Compound	Symmetry	System	Method	Remark	Result	experimental value
tetragonal CsAgCl2(100) surface	-	9.9 Å slab	HSEsol	-	electron affinity (EA) 2.57 eV	-
HfNi2Si2	I4/mmm	Cd substituting for Hf, 1 in 5	rev-vdW-DF2	-	near-Fermi-level density of states (DOS, window half-width ≈ 0.4 eV) 0.518 states/eV per atom	-
Zr5TiZn6	Cmmm	-	r²SCAN	-	near-Fermi-level density of states (DOS, window half-width ≈ 0.4 eV) 0.487 states/eV per atom	-
BaPt2In	P63/mmc	substitutional Sr on the Ba site (Sr_{Ba}), substituted fraction x = 1/8	r²SCAN	-	substitutional energy 0.08 eV	-
Hf2N2Se(100) surface	Immm	7.1 Å slab	PBEsol	-	surface energy σ 1.57 J/m2	-
In3SeF7	P3m1	-	LDA	-	effective mass of electrons 0.55 m_e	-
Nb4Pt(100) surface	C2/m	19.9 Å slab	SOGGA	doubtful: it includes the strain energy of another functional's geometry	surface energy σ 3.47 J/m2	-
ScTiNi	Pnma	(001) surface, 3.7 Å film	PBEsol	-	near-Fermi-level density of states (DOS, window half-width ≈ 0.2 eV) 1.535 states/eV per atom	-
FeAlF6	P-31c	neutral Al vacancy (V_{Al}), 48 atoms per supercell	DD-RSH-CAM	-	theoretical widest DOS gap near the Fermi level EF 6.608 eV; theoretical occupied-unoccupied gap 1.808 eV; net spin magnetisation per cell 27 Bohr magnetons; largest on-site spin moment 4.294 Bohr magnetons	-
BNbO4	F-43m	-	PBEsol	-	ν (Hill average) 0.379; polycrystalline longitudinal elastic wave velocity vl 8.409 km/s; transverse acoustic velocity vT in polycrystalline form 3.711 km/s; ΘD (elastic) 473.6 K	-
Mo2S3Se	Pmc21	sheet, 1 layer	r²SCAN+D3(BJ)	-	theoretical band-gap energy 1.71 eV	Mo2S3Se (alloy, P63/mmc): optical gap = 1.79 eV (1 layer, photoluminescence)
MgTiCu4In2	P4/mmm	substitutional Hf on the Ti site (Hf_{Ti}), substituted fraction x = 1/4	r²SCAN+SOC	-	near-Fermi-level density of states (DOS, window half-width ≈ 0.4 eV) 0.323 states/eV per atom	-